vdW-DF2 gives corundum-type Mg4Ta2O9 a mean atomic volume of 11.4 Å³ per atom. In experiments on it, the volume is 10.82 Å³/atom (diffraction). r2SCANh predicts that Pb5Ge3O11 (P3) has an elastic modulus C33 of 85.3 GPa, an elastic modulus C44 of 20.8 GPa and an elastic modulus C66 of 21.9 GPa. Measurements on Pb5Ge3O11 (P3) find a C33 of 94.2 GPa (298 K, ultrasonic), a C44 of 22.3 GPa (298 K, ultrasonic) and a C66 of 21.3 GPa (298 K, ultrasonic pulse superposition). mTASK predicts that orthorhombic lanthanum gallium oxide (geometry optimized with r2SCAN) has a theoretical energy gap of 5.34 eV. Experiment gives LaGaO3 (Pnma) a band gap of 4.4 eV. DFT (r2SCAN) gives Hg3AsS4Cl (P63mc) a mean atomic volume of 25.2 Å³ per atom.